Formula, Symmetry, observed, Method, Remark, Top optical phonon [cm-1]
monoclinic KYbW2O8, C2/c, -, revPBE+D3, without LO-TO splitting, 906
zircon-type YbVO4, -, highest zone-centre phonon = 898 cm⁻¹ (Raman), revPBE+D3, without LO-TO splitting, 882
zinc blende BP, -, "highest zone-centre phonon = 794 cm⁻¹ (zinc blende, 300 K, Raman scattering)", vdW-DF-cx, without LO-TO splitting, 804
zinc blende HgTe, -, "HgTe (zinc blende, F-43m): highest zone-centre phonon = 116 cm⁻¹ (film, 1.5 K, resonant Raman scattering)", optB86b-vdW, without LO-TO splitting, 103
zircon-type NdVO4, -, highest zone-centre phonon = 871 cm⁻¹ (Raman), r²SCAN0, without LO-TO splitting, 944
zero-dimensional perovskite Cs4PbBr6, R-3c, "Cs4PbBr6 (R-3c): highest zone-centre phonon = 126 cm⁻¹ (film, Raman spectroscopy)", optB88-vdW, without LO-TO splitting, 122
chalcopyrite-type ZnGeP2, -, highest zone-centre phonon = 399 cm⁻¹ (optical phonon spectroscopy), rVV10, without LO-TO splitting, 368
monoclinic KPb2Cl5, P21/c, -, rev-vdW-DF2, it relaxed far from the starting structure; without LO-TO splitting, 214
hexagonal CdSe, -, -, PBE0, without LO-TO splitting, 184
orthorhombic Ba2YCu3O7, Pmmm, -, optB86b-vdW, without LO-TO splitting, 577
orthorhombic Ag2WO4, Pnn2, "Ag2WO4 (Fd-3m): highest zone-centre phonon = 912 cm⁻¹ (powder, micro-Raman)", MS2, without LO-TO splitting, 873
3C-SiC, -, "highest zone-centre phonon = 797.5 cm⁻¹ (3C (zinc blende), 292 K, FTIR reflectance)", PBE0, without LO-TO splitting, 811
oldhamite (CaS), -, "highest zone-centre phonon = 229 cm⁻¹ (single crystal, infrared reflection)", r²SCAN+rVV10, without LO-TO splitting, 235
2H-WSe2, P63/mmc, highest zone-centre phonon = 310 cm⁻¹ (resonant Raman scattering), rVV10, without LO-TO splitting, 289
ZB InAs, -, "highest zone-centre phonon = 221.8 cm⁻¹ (polycrystal, 295 K, micro-Raman)", AM05, without LO-TO splitting, 207
rock-salt TiN, Fm-3m, -, optB88-vdW, without LO-TO splitting, 515
beta-Ag2MoO4, -, "highest zone-centre phonon = 873 cm⁻¹ (powder, micro-Raman)", r²SCAN+D4, without LO-TO splitting, 869
cubic SrTiO3, -, "highest zone-centre phonon = 546.1 cm⁻¹ (cubic perovskite, single crystal, 300 K, FTIR reflectivity)", revTPSS, without LO-TO splitting, 533
monoclinic ZnWO4, -, highest zone-centre phonon = 906.9 cm⁻¹ (Raman scattering), vdW-DF-cx, without LO-TO splitting, 881
zinc-blende GaN, F-43m, highest zone-centre phonon = 552 cm⁻¹, vdW-DF3-opt2, without LO-TO splitting, 529
tetragonal CuAs2O4, P42/mbc, "highest zone-centre phonon = 806.4 cm⁻¹ (tetragonal trippkeite (schafarzikite type), 295 K, Raman spectroscopy)", SCAN, without LO-TO splitting, 783
sulvanite Cu3VS4, P-43m, -, vdW-DF3-opt2, without LO-TO splitting, 436
wurtzite InN, P63mc, "InN (F-43m): highest zone-centre phonon = 457 cm⁻¹ (film, Raman scattering)", "PET-OMAD, harmonic, on a structure that the potential relaxed and DFT didn't", without LO-TO splitting, 553
α-Na2IrO3, -, -, AM05, without LO-TO splitting, 542
tellurantimony (Sb2Te3), -, "highest zone-centre phonon = 165 cm⁻¹ (rhombohedral, Raman spectroscopy)", PBE+D3, without LO-TO splitting, 167
B2 CsCl, -, "CsCl (Pm-3m): highest zone-centre phonon = 101 cm⁻¹ (film, far-infrared transmission)", RPBE, without LO-TO splitting, 48
scheelite-type SrMoO4, I41/a, "highest zone-centre phonon = 886 cm⁻¹ (powder, FT-Raman)", DFT (LDA), without LO-TO splitting, 900
double perovskite Cs2NaFeCl6, Fm-3m, "highest zone-centre phonon = 299.7 cm⁻¹ (single crystal, 110 K, polarised Raman scattering)", optB86b-vdW, without LO-TO splitting, 283
skutterudite CoSb3, -, "highest zone-centre phonon = 275 cm⁻¹ (skutterudite, highest infrared-active F_u mode, far-infrared spectroscopy)", RPBE, without LO-TO splitting, 249
Ruddlesden-Popper Sr2TiO4, -, "highest zone-centre phonon = 578 cm⁻¹ (powder, Raman)", r²SCAN0, without LO-TO splitting, 591
alpha-MoO3, Pnma, "highest zone-centre phonon = 996 cm⁻¹ (298 K, b_u Mo-O stretch, infrared)", DFT (PBE), it relaxed far from the starting structure; without LO-TO splitting, 1024
CdSiP2 chalcopyrite, -, -, r²SCAN+D4, without LO-TO splitting, 485